Computed values

[WC] Al2GaYN4 (space group P3m1, No. 156): orientationally averaged effective hole mass (harmonic average) = 0.849 m_0
[LDA (VWN)] ZnCdSSe (space group Pmm2, No. 25): orientationally averaged effective hole mass (harmonic average) = 0.210 m_0
[GLLB-SC] HgMg5S6 (space group P3m1, No. 156): orientationally averaged effective hole mass (harmonic average) = 0.605 m_0
[PBEsol] Zr2HfPb3S9 (space group P3m1, No. 156): orientationally averaged effective hole mass (harmonic average) = 0.753 m_0
[PBE] Ga2In2SiO8 (space group C2/m, No. 12): orientationally averaged effective hole mass (harmonic average) = 3.876 m_0
[RPBE] AlInSc2N4 (space group Cm, No. 8), at 5 GPa: orientationally averaged effective hole mass (harmonic average) = 0.518 m_0
[RPBE] GeSi3 (space group Cm, No. 8), -1% [001] uniaxial strain: orientationally averaged effective hole mass (harmonic average) = 0.269 m_0
[PBEsol] InAlP2 (space group P3m1): orientationally averaged effective hole mass (harmonic average) = 0.275 m_0
[PBEsol] Al2Ga2PAs3 (space group P-4m2, No. 115), biaxial ε∥ = -1%, (001) plane: orientationally averaged effective hole mass (harmonic average) = 0.192 m_0, ΔE vs. the undeformed cell = 1.636 meV per atom, mean in-plane stress (negative in compression) = -1.200 GPa
[PBE] Y2HfTiO7 (space group Cm): orientationally averaged effective hole mass (harmonic average) = 1.591 m_0
[r2SCAN+D4] zinc-blende gallium(III) antimonide: orientationally averaged effective hole mass (harmonic average) = 0.064 m_0; vs lab value: hole mass 0.28 mₑ (of the heavy holes)
[LDA] Pb2Cs2ClBr5 (space group Fmm2, No. 42): orientationally averaged effective hole mass (harmonic average) = 0.211 m_0, G_VRH = 7.28 GPa, Young's modulus (Voigt–Reuss–Hill average) = 19.97 GPa
[PBE] Zr3HfO8 (space group I-42m, No. 121), +1% [001] uniaxial strain (remark: doubtful): orientationally averaged effective hole mass (harmonic average) = 1.305 m_0
[GLLB-SC] GeSi2O6 (space group C222, No. 21) (remark: doubtful): orientationally averaged effective hole mass (harmonic average) = 3.209 m_0
[PW91] Ge5Si9 (space group Cm, No. 8), sheared by +3.6% between the [001] and [010] axes: orientationally averaged effective hole mass (harmonic average) = 0.169 m_0
[PBE] fluorite zirconium(IV) oxide: orientationally averaged effective hole mass (harmonic average) = 0.713 m_0
[PBE+U] lead zirconate titanate 50/50 (Pb2ZrTiO6) (space group Amm2, No. 38): orientationally averaged effective hole mass (harmonic average) = 0.576 m_0
[r2SCAN] tetragonal PbTiO3 (space group P4mm), -1.6% uniaxial strain along [110]: orientationally averaged effective hole mass (harmonic average) = 0.528 m_0, ΔE vs. the undeformed cell = 1.251 meV per atom, stress along the uniaxial loading direction (positive for tension) = -2.312 GPa
[PBEsol] Cu2Li2NCl (space group Immm, No. 71), biaxial ε∥ = +1.5%, (010) plane (remark: doubtful): orientationally averaged effective hole mass (harmonic average) = 1.373 m_0
[PBE] GeSiO4 (space group P6_3, No. 173), at 12 GPa: orientationally averaged effective hole mass (harmonic average) = 1.924 m_0
[rVV10] Al4Se3S (space group P3m1): orientationally averaged effective hole mass (harmonic average) = 0.436 m_0
[r2SCAN+rVV10] Zn3SeTe2 (space group P3m1, No. 156), biaxial ε∥ = +2%, (0001) plane: orientationally averaged effective hole mass (harmonic average) = 0.292 m_0
[LDA+U] V4BiLiO12 (space group P-1, No. 2), at 2.5 GPa: orientationally averaged effective hole mass (harmonic average) = 0.819 m_0
[GFN1-xTB (tight binding)] MoWSe4 (space group P-6m2, No. 187), (0001) biaxial strain, ε∥ = +2%, ε⊥ = 0 (remark: doubtful: it relaxed to a cell whose proportions differ from the given one's by over 8%): orientationally averaged effective hole mass (harmonic average) = 0.626 m_0, ΔE vs. the undeformed cell = 8.437 meV per atom, mean in-plane stress (negative in compression) = 3.377 GPa
[WC] yttrium indate (YInO3) (space group R32, No. 155) (remark: doubtful): orientationally averaged effective hole mass (harmonic average) = 1.721 m_0
[GFN1-xTB (tight binding)] GeSi5N8 (space group I-4, No. 82), (110) biaxial strain, ε∥ = +3%, ε⊥ = 0 (remark: doubtful): orientationally averaged effective hole mass (harmonic average) = 3.054 m_0
[r2SCAN+D4] Mg4SSeTe2 (space group P1) (remark: doubtful): orientationally averaged effective hole mass (harmonic average) = 0.684 m_0
[PBEsol] yttrium orthotantalate (YTaO4) (space group P-4m2, No. 115) (remark: doubtful): orientationally averaged effective hole mass (harmonic average) = 1.285 m_0
[PBEsol] OsSbSe (space group P21/c), +2.4% biaxial strain in the (001) plane: orientationally averaged effective hole mass (harmonic average) = 0.974 m_0, ΔE vs. the undeformed cell = 22.50 meV per atom, mean in-plane stress (negative in compression) = 7.462 GPa
[PBE] cadmium difluoride (CdF2) (space group P3_121, No. 152): orientationally averaged effective hole mass (harmonic average) = 1.765 m_0
[r2SCAN] Cs3RbLi2In2F12 (space group R3m) (remark: doubtful): orientationally averaged effective hole mass (harmonic average) = 6.147 m_0
[PBE] Al2YN3 (space group Cmc2_1, No. 36), -2% [010] uniaxial strain: orientationally averaged effective hole mass (harmonic average) = 1.228 m_0